DFT results

SbNbC2, sheet by HSE06@PBE -> computed direct band gap 2.290 eV
rock salt RbH (space group Fm$\bar{3}$m, no. 225) by PBE0@PBE -> computed direct band gap 4.564 eV; vs observed: optical gap 4.91 eV (at an unstated temperature, by optical transmission)